First-principles data

| compound | space group | case | functional | remark | cell volume per atom [Å³/atom] | measured |
|---|---|---|---|---|---|---|
| MnCo | Pm-3m | +3% uniaxial strain along [001] | DFT (PBEsol) | - | 11.2 | - |
| trigonal La2Al2Pb3Ge | No. 156 | -1.6% uniaxial deformation along [11-20] | PET-OMAD-S (machine-learned potential) | - | 27.6 | - |
| rhombohedral Mg3SnSe2Te2 | No. 160 | under biaxial strain of -2.4% in the (11-20) plane | PET-MAD-S 1.6 (machine-learned potential) | - | 24.3 | - |
| monoclinic Sr2Ca4SeTe5 | No. 12 | -1% uniaxial deformation along [010] | PET-OMat-S (machine-learned potential) | - | 33.2 | - |
| trigonal RbCrTeO6 | No. 149 | at p = 5 GPa | PET-OMat-S (machine-learned potential) | - | 14.9 | - |
| β-molybdenum disilicide | - | - | hybrid DFT (HSE06) | - | 13.2 | MoSi2 (I4/mmm): volume = 13.42 Å³/atom (diffraction) |
| tetragonal In2BiAs | No. 115 | - | DFT (r2SCAN) | - | 33.3 | - |
| niobium gallium carbide MAX phase | - | +1% uniaxial deformation along [0001] | HISS+SOC | - | 14.2 | - |
| trigonal Cs2La2TeSe3 | No. 156 | under biaxial strain of +1% in the (11-20) plane | SevenNet-0+D3(BJ) (machine-learned potential) | - | 37.4 | - |
| MnFe4Pt3Pd4 | Pmmm | - | DFT (r2SCAN) | not the ground state | 14.3 | - |
| monoclinic naphthalene | No. 14 | at p = 1 GPa | r²SCAN+D3(BJ) | - | 8.5 | C10H8 (P21/c) at ambient pressure: volume = 10.22 Å³/atom (173 K, diffraction) |
| trigonal BaSrIn4O8 | No. 162 | - | SG4 | - | 17.6 | - |
| tetragonal ScRuZn5 | No. 123 | under biaxial strain of -2.4% in the (001) plane | hybrid DFT (HSE06) | - | 16.9 | - |
| trigonal CaMgCo2Si2 | No. 164 | - | DFT (PBEsol) | - | 15.8 | - |
| Ti3Nb3Ge4 | Amm2 | +1% biaxial strain in the (001) plane | SevenNet-l3i5 (machine-learned potential) | - | 16.9 | - |
| orthorhombic Ta6MoCo5 | No. 71 | - | EAM (force field) | not the ground state | 14.8 | - |
| cubic FeCo2Ga | No. 225 | at p = 4.5 GPa | BEEF-vdW | - | 11.5 | FeCo2Ga (Fm-3m) at ambient pressure: volume = 11.80 Å³/atom (diffraction) |
| rhombohedral MgLuPd4In2 | No. 166 | +0.75% uniaxial deformation along [0001] | DFT (PBEsol) | - | 17.3 | - |
| tetragonal Pd7Al | No. 139 | under biaxial strain of -0.8% in the (001) plane | DFT (PBEsol) | - | 14.3 | - |
| cubic sodium thioantimonate | No. 217 | - | PBEsol+D3(BJ) | - | 20.8 | Na3SbS4 (P-421c): volume = 23.39 Å³/atom (diffraction) |
| trigonal CrMo3C2N2 | No. 156 | - | DFT (r2SCAN) | - | 9.7 | - |
| cubic KBaBi | No. 216 | - | DFT (r2SCAN) | - | 48.9 | - |
| tetragonal CsFeSb | No. 129 | - | DFT (PBEsol) | - | 36.2 | - |
| tetragonal Pb2YFe3O8 | No. 123 | - | DFT (PBEsol) | doubtful | 11.7 | - |
| trigonal Cs2RuF6 | No. 164 | - | DFT (PBEsol) | - | 18.4 | - |
| trigonal In3AsSb2 | No. 164 | P-3m1 ordered phase, 33% dissimilar pairs | MACE-MPA-0 (machine-learned potential) | - | 26.9 | - |
| orthorhombic Cu2CdTiSe4 | No. 38 | - | DFT (PBEsol) | - | 22.9 | - |
| Mo2Se3Te | P-1 | P-1 order with 46% unlike pairs | r²SCAN+D3(BJ) | - | 22.2 | - |
| beta1-Cu3Al | Fm-3m | -0.5% uniaxial strain along [111] | EAM (force field) | - | 11.2 | - |
| La2CdPtO6 | R-3 | -2.4% uniaxial strain along [1-100] | DFT (r2SCAN) | - | 13.8 | - |
| Ti6Co5Ni | Immm | - | MACE-MPA-0 (machine-learned potential) | - | 13.3 | - |
| MgMn2Zn3S2Se4 | Cm | - | PET-OMat-S+D3(BJ) (machine-learned potential) | - | 22.6 | - |